First-principles data

Sr2CoO3Cl (P4/nmm), opposite spins on successive (100) layers
functional: r2SCAN+rVV10
remark: doubtful: the run may have ended in a false, metastable or unconverged electronic or spin state
mean atomic volume: 15.2 Å³ per atom
measured: Sr2CoO3Cl (P4/nmm): volume = 15.22 Å³/atom (diffraction)

calcium ferrite-type CaAl2O4 (Pnma), +1.5% biaxial strain in the (001) plane
functional: PET-OMat-S (machine-learned potential)
strain energy: 4.788 meV atom⁻¹
⟨σ_∥⟩ (tension positive): 5.110 GPa

NiPd3Au3Al (C2/c)
functional: DFT-PBEsol
remark: doubtful
density of states within about 0.4 eV of the Fermi energy: 0.538 states/eV per atom

PdCu2F5 (C2/m), lattice parameters set to PdAg2F5 values
functional: DFT-PBEsol
theoretical VBM–CBM gap: 0.00 eV

La3Sb2Te (P-3m1)
functional: hybrid DFT (HSE06)
theoretical VBM–CBM gap: 0.00 eV

MnGa2SbO8 (Cmmm), at 10 GPa
functional: DFT (r2SCAN)
mean atomic volume: 9.8 Å³ per atom

KCdCO3H (P-6m2)
functional: DFT-PBEsol
ΔE_f: -1.25 eV per atom

Sr2HfAsO6 (P2_1/c)
functional: MACE-MPA-0 (machine-learned potential)
remark: without LO-TO splitting
highest Γ-point phonon frequency: 694 cm^-1

AuZn2Pd (P4/mmm)
functional: DFT-PBEsol
ρ: 12.41 g/cc
mean NN distance: 2.640 Å
unit cell dimension a: 3.076 Å
c-axis lattice parameter: 6.140 Å
average distance from the Pd site to its 8 nearest neighbors: 2.617 Å

Ag3BiSe4 (I-42m)
functional: PET-OMat-S (machine-learned potential)
mean atomic volume: 29.2 Å³ per atom

Ag4InGaB2S8 (C2)
functional: DFT (r2SCAN)
ΔE_f: -0.47 eV per atom

A15 Nb3Al (Pm-3n)
functional: rVV10
density of states within about 0.2 eV of the Fermi energy: 1.584 states/eV per atom

MnBeZn2S4 (I-42m), on the lattice of MgBeZn2S4
functional: DFT-PBEsol
magnetic moment: 0.62 μB/atom

ordered Ga0.5Al0.5Te0.125Se0.875 (P3m1), biaxially strained by -0.75% in the (0001) plane
functional: TASK
theoretical direct band gap: 2.321 eV

PbCdSe2 (P3m1), at 6 GPa
functional: CAM-B3LYP
theoretical direct band gap: 3.766 eV

NiZrGeAs (P4/nmm)
functional: vdW-DF-C09
magnetic moment: 0.04 μB/atom